## Nb₈CN₄ [P4/mmm, No. 123]
r²SCAN results
formation enthalpy: -0.92 eV per atom

## HgGeSb₂ [I-42d, No. 122]
r²SCAN results
formation enthalpy: 0.07 eV per atom

## Rb₃OI [P6₃/mmc, No. 194]
LDA results
remark: doubtful: it includes the strain energy of another functional's geometry
formation enthalpy: -1.43 eV per atom

## La₄RuCuAu₂ [Pmm2, No. 25]
r²SCAN results
formation enthalpy: -0.56 eV per atom

## SrRuRhP₂ [I-4m2, No. 119]
PBEsol results
formation enthalpy: -1.01 eV per atom

## BaI₄ [P-1, No. 2]
HSE06 results
remark: doubtful: it includes the strain energy of another functional's geometry
formation enthalpy: -1.30 eV per atom

## Ba₂Pt₂Al₃ [C2/m, No. 12]
r²SCAN+SOC results
formation enthalpy: -0.82 eV per atom

## Cu2Al2S2TeSe [Pm]
HSE06 results
formation enthalpy: -0.73 eV per atom

## ZrS₃ [P2₁/m, No. 11]
rMS-RPBEl results
remark: doubtful: it includes the strain energy of another functional's geometry
formation enthalpy: -1.16 eV per atom
measured: formation enthalpy = -619.8 kJ/mol (powder, assessed value from Chemical Thermodynamics of Zirconium)

## MgAg3Ga3 [R-3]
PBEsol results
formation enthalpy: -0.07 eV per atom

## Y₂Pt₂Bi [P4/mbm, No. 127]
BEEF-vdW results
remark: doubtful: it includes the strain energy of another functional's geometry
formation enthalpy: -1.06 eV per atom

## ZrRhGa [P-62m]
HSE06 results
remark: doubtful: it includes the strain energy of another functional's geometry
formation enthalpy: -1.02 eV per atom

## TaIr [Pmma]
r²SCAN+SOC results
remark: doubtful: it includes the strain energy of another functional's geometry
formation enthalpy: -0.64 eV per atom

## SnGe₅Si₂ [I-4, No. 82]
SevenNet-0 (machine-learned potential) results
formation enthalpy: 0.01 eV per atom

## CuAgHPS4 [P1]
PET-OMat-S (machine-learned potential) results
formation enthalpy: -0.21 eV per atom

## WMo₂Cr [P4/mmm, No. 123]
HSE06 results
remark: doubtful: it includes the strain energy of another functional's geometry
formation enthalpy: 0.31 eV per atom

## Fe₂Co₅Si [Pbam, No. 55]
PBEsol results
formation enthalpy: -0.19 eV per atom

## Pd4Bi3 [I4/mmm]
MACE-MPA-0 (machine-learned potential) results
formation enthalpy: -0.27 eV per atom

## 1T'-TaTe2 [C2/m]
r²SCAN results
remark: doubtful: it includes the strain energy of another functional's geometry
formation enthalpy: -0.41 eV per atom

## HfZr₅In₄ [P4/mmm, No. 123]
HSE06 results
remark: doubtful: it includes the strain energy of another functional's geometry
formation enthalpy: -0.34 eV per atom

## WMoCrC₃ [P3m1, No. 156]
HSE06 results
remark: doubtful: it includes the strain energy of another functional's geometry
formation enthalpy: 0.09 eV per atom

## FrRbO₄ [C2/m, No. 12]
r²SCAN+D3(BJ)-ATM results
formation enthalpy: -0.82 eV per atom

## PdAu₃Al [C2/m, No. 12]
SevenNet-0 (machine-learned potential) results
formation enthalpy: -0.34 eV per atom

## RbMnBr₃ [P6₃/mmc, No. 194]
WC results
remark: not the ground state
formation enthalpy: -1.46 eV per atom